DFT results

With vdW-DF3-opt2, we obtain for ordered Ga₂CS₀.₅Se₀.₅ in I4̄, #82 a volume of 16.5 Å³/atom.
Calculations on Cd₂SnS₃ in Immm, #71 with HSE yield a volume of 21.7 Å³/atom.
Calculations on Hg₂PtCu₃ in P3̄m1, #164 with r2SCAN+SOC yield a volume of 15.0 Å³/atom.
With MS0, we obtain for AgInSe₂ in Pmn2₁, #31 a volume of 28.3 Å³/atom. Experiment gives AgInSe2 (I-42d) a volume of 27.27 Å³/atom (diffraction).
Calculations on AlPO2S2 in P1 with r²SCAN yield a volume of 19.3 Å³/atom.
Calculations on Mg₂Ga in P6₃/mmc, #194 with r²SCAN yield a volume of 20.4 Å³/atom. In the lab, Mg2Ga (P-62c) shows a volume of 20.15 Å³/atom (diffraction).
With MACE-MPA-0+D3(BJ) (machine-learned potential), we obtain for Al₄SeS₃Cl₄ in P1, #1 a volume of 25.4 Å³/atom.
Calculations on ZrSH₂ in R3m, #160 with GGA-PBEsol yield a volume of 11.0 Å³/atom.